Calculated properties

According to SevenNet-l3i5 (machine-learned potential), cubic Mn3AlC (space group Pm-3m, #221) has a volume of 11.0 Å³/atom.

According to PET-MAD-S 1.6 (machine-learned potential), hexagonal InBeAs (space group P63/mmc, #194) (remark: without LO-TO splitting) has a highest zone-center phonon frequency of 588 cm-1.

According to r2SCAN, cubic NiSi2 (space group Fm-3m, #225) has a formation energy of -0.34 eV/atom. As measured, it has a formation enthalpy of -87 kJ/mol, or -0.3 eV/atom.

According to PBEsol, RuFeS4 (space group P2/m) (+0.5% biaxial strain in the (010) plane) has a longest distance from Fe to its first shell of neighbours of 2.247 Å and a strain normal to the (010) plane of -0.318 %.

According to PET-OMat-S (machine-learned potential), monoclinic Os3NiSb3As5 (space group Pm, #6) (remark: without LO-TO splitting) has a highest zone-center phonon frequency of 272 cm-1.

According to PBE, tetragonal VNbMo2O10 (space group P4mm, #99) (+1.2% shear deformation between [001] and [100]) has a mean distance to the nearest neighbour of 1.762 Å, a shortest distance from Mo to its first shell of neighbours of 1.783 Å and a longest distance from Mo to its first shell of neighbours of 1.801 Å.

At the PET-OMat-S (machine-learned potential) level, trigonal VSiC2 (space group P3m1, #156) (remark: without LO-TO splitting) shows a highest zone-center phonon frequency of 788 cm-1.

At the PBE level, trigonal ordered Ga0.5Al0.5N (space group P3m1, #156) shows a calculated smallest direct gap of 2.880 eV.

At the PBEsol level, orthorhombic Fe2Ga (space group Cmmm, #65) (pressurized to 6 GPa) shows a longest distance from Ga to its first shell of neighbours of 2.622 Å and a change in volume of -3.243 %.

At the PBE level, cubic PbZrO3 (space group Pm-3m, #221) shows a volume of 14.7 Å³/atom. Experiment gives PbZrO3 (Pbam) a volume of 14.25 Å³/atom (300 K, diffraction).

According to EAM (force field), monoclinic Fe3Ni2 (space group C2/m, #12) (biaxial ε_∥ = -2.4%, (100) plane) (remark: doubtful: this method may have relaxed the cell to another structure than the given one) has an energy relative to the unstrained cell of 11.46 meV/atom and a mean in-plane stress, positive in tension of -7.038 GPa.

According to PW91, trigonal HgS (space group P3221, #154) (remark: doubtful) has a hole mass (harmonic mean over directions) of 1.446 m_e.

At the SCAN level, orthorhombic Te2MoO9 (space group Cmmm, #65) shows a mean electron effective mass of 0.35 m_e.

At the revPBE level, cubic HfO2 (space group Fm-3m) (remark: doubtful: it includes the strain energy of another functional's geometry) shows an energy relative to the P21/c structure of 89.75 meV/atom.

At the PBE+D3(BJ) level, rhombohedral MoSeTe (space group R3m, #160) (+3% shear deformation between [1-100] and [0001]) (remark: doubtful) shows a mean electron effective mass of 0.53 m_e.

At the rVV10 level, monoclinic HfPdS4 (space group P2/m, #10) shows a volume of 20.9 Å³/atom.

According to PBE, Hf2TaNbC4 (space group C2/m) (-0.5% biaxial strain in the (001) plane) has a lattice constant a of 10.66 Å, a lattice constant b of 3.201 Å, a lattice constant c of 5.590 Å, a density of 12.00 g/cm³, a mean distance to the nearest neighbour of 2.256 Å and a shortest distance from Ta to its first shell of neighbours of 2.239 Å.

According to PBE, tetragonal ordered Rb0.6Na0.4Br (space group I4/mmm, #139) (biaxial ε_∥ = +3%, (001) plane) has a volume of 39.6 Å³/atom.

At the PBEsol level, anti-ThCr2Si2-type Er2BiO2 (pressurized to 8 GPa) (remark: doubtful) shows a density of states within about 0.2 eV of the Fermi level of 2.633 states/eV per atom.

According to PBE, trigonal Al2GaNP2 (space group P3m1, #156) (pressurized to 3 GPa) has a lattice constant a of 3.641 Å, a lattice constant c of 8.945 Å, a density of 3.228 g/cm³, a mean distance to the nearest neighbour of 2.135 Å, a shortest distance from Ga to its first shell of neighbours of 2.175 Å and a longest distance from Ga to its first shell of neighbours of 2.337 Å.

According to MACE-MPA-0 (machine-learned potential), monoclinic ordered Ta0.5Nb0.5N (space group Pc, #7) (remark: without LO-TO splitting) has a highest zone-center phonon frequency of 528 cm-1.

At the PBE level, rhombohedral V2MnCoBi2 (space group R3m, #160) (remark: without LO-TO splitting) shows a highest zone-center phonon frequency of 285 cm-1.

At the PBE level, orthorhombic Ag11CuSn4 (space group Fmm2, #42) (biaxial ε_∥ = -3%, (010) plane) (remark: doubtful) shows an energy relative to the unstrained cell of 10.57 meV/atom.

According to PBEsol, rhombohedral BiAlO3 (space group R-3, #148) (pressurized to 4.5 GPa) has a mean electron effective mass of 0.89 m_e.

At the PET-OMAD-S (machine-learned potential) level, tetragonal BaSrHf2O6 (space group P4/mmm, #123) (biaxial ε_∥ = -0.75%, (001) plane) shows a volume of 13.9 Å³/atom.

According to PBEsol, a two-dimensional crystal of AlBr3 (remark: without LO-TO splitting) has a highest zone-center phonon frequency of 408 cm-1.

At the PBE level, trigonal Nb2TaCN2 (space group P3m1, #156) shows a volume of 11.1 Å³/atom.

According to PBE, 4H-SiC (space group P63mc) (+4.5% biaxial strain in the (0001) plane, other dimensions held) has a lowest optical phonon at the zone centre (negative if imaginary) of 189.1 cm⁻¹ and a mean electronic relative permittivity of 7.425. Experiment gives unstrained SiC (4H, P63mc) an electronic permittivity of 6.56 (in the basal plane).

According to r2SCAN, rhombohedral KYS2 (space group R-3m, #166) has a volume of 25.9 Å³/atom. Measurements on it find a volume of 25.54 Å³/atom (293 K, diffraction).

According to PBEsol, trigonal VSn2S6 (space group P-3m1, #164) has a density of states within about 0.2 eV of the Fermi level of 0.291 states/eV per atom, a spin polarisation near the Fermi level of 83.80 % and a largest spin moment on one atom of 1.462 μB.

At the MACE-MPA-0 (machine-learned potential) level, monoclinic Ga3P2Sb (space group P2/m, #10) shows a formation energy of 0.02 eV/atom.

At the PBE level, MoAs (space group P63/mmc) shows a volume of 16.4 Å³/atom.